| compound | symmetry | functional | remark | result | experiment |
|---|---|---|---|---|---|
| NbW$_{3}$Mo$_{2}$ | #74 | r²SCAN | - | volume per atom 16 Å³ per atom | - |
| La$_{4}$C$_{9}$ | #220 | r2SCAN+rVV10 | - | density 5.42 g cm⁻³; formation energy ΔE$_{cp}$ relative to the most competing phases 45 meV per atom; crystal binding energy relative to isolated atoms 6.91 eV atom⁻¹ | - |
| Cs3BiS4 | Pnma | r2SCAN+rVV10 | - | volume per atom 35 Å³ per atom | - |
| Ni$_{2}$Si | #164 | r²SCAN | - | volume per atom 11 Å³ per atom | Ni2Si (P63/mmc): volume = 10.51 Å³/atom (diffraction) |
| Si$_{39}$C$_{41}$ | #5 | r²SCAN | - | bulk elastic modulus 230 GPa | - |
| Cu(NO$_{3}$)$_{2}$ | #14 | r2SCAN+U+rVV10 | the magnetic order is undecided | largest local moment 0.69 μB; J$_{s}$ 0.12 T; FM stabilisation energy against the most favourable competing order 0.0 meV per magnetic atom | - |
| Ge$_{3}$Sb$_{2}$O$_{9}$ | #176 | r2SCAN, without spin-orbit coupling, at 300 K | - | electron effective mass for density of states calculations 1.99 m_0; hole density-of-states effective mass 1.88 m_0 | - |
| LaHf2N4 | Pnma | r²SCAN | - | enthalpy of formation -1.6 eV atom⁻¹ | - |